Simulation summary

Calculations on CdBeGeTe4 in #82 with hybrid DFT (HSE06) (remark: without LO-TO splitting) yield a highest optical phonon frequency at Γ of 452 cm-1. Calculations on GeS2 in P3121 (-0.75% biaxial strain in the (0001) plane) with optB88-vdW (remark: without LO-TO splitting) yield a highest optical phonon frequency at Γ of 374 cm-1. With PET-OMat-S (machine-learned potential), we obtain for In4N2PAs in I-42m (remark: without LO-TO splitting) a highest optical phonon frequency at Γ of 438 cm-1. With DFT-LDA, we obtain for HgZnS2 in I-42d (at 4.5 GPa) (remark: without LO-TO splitting) a highest optical phonon frequency at Γ of 388 cm-1. With hybrid DFT (HSE06), we obtain for ScSi2 in #11 (on the lattice of TiSi2) (remark: without LO-TO splitting) a highest optical phonon frequency at Γ of 508 cm-1. Calculations on IrGe in #198 with MACE-MPA-0 (machine-learned potential) (remark: without LO-TO splitting) yield a highest optical phonon frequency at Γ of 194 cm-1. As measured, CdS (F-43m) has a highest zone-centre phonon of 246 cm⁻¹ (film, 4.1 nm, 100 K, in situ resonant Raman). Calculations on rock-salt CdS in #225 (+4.5% uniaxial strain along [001]) with vdW-DF-C09 (remark: without LO-TO splitting) yield a highest optical phonon frequency at Γ of 171 cm-1. With MACE-MPA-0 (machine-learned potential), we obtain for ZrZnIn2N4 in #6 (remark: without LO-TO splitting) a highest optical phonon frequency at Γ of 599 cm-1. In experiments on HgTe (zinc blende, F-43m), the highest zone-centre phonon is 116 cm⁻¹ (film, 1.5 K, resonant Raman scattering). Calculations on HgTe in #136 (+1.5% biaxial strain in the (001) plane, other dimensions held) with optPBE-vdW (remark: without LO-TO splitting) yield a highest optical phonon frequency at Γ of 119 cm-1. In the lab, unstrained CdO (rocksalt, Fm-3m) shows a highest zone-centre phonon of 262 cm⁻¹ (infrared measurements). Calculations on B1 CdO (-0.75% biaxial strain in the (110) plane) with DFT (r2SCAN) (remark: without LO-TO splitting) yield a highest optical phonon frequency at Γ of 284 cm-1. When unstrained BaO (Fm-3m) is measured, the highest zone-centre phonon is 146 cm⁻¹ (infrared TO mode). With DFT (r2SCAN), we obtain for rock-salt BaO (+4.5% shear strain between [001] and [110]) (remark: without LO-TO splitting) a highest optical phonon frequency at Γ of 105 cm-1. Calculations on Ba3TiSn2O9 in P-3m1 with DFT (r2SCAN) (remark: without LO-TO splitting) yield a highest optical phonon frequency at Γ of 749 cm-1.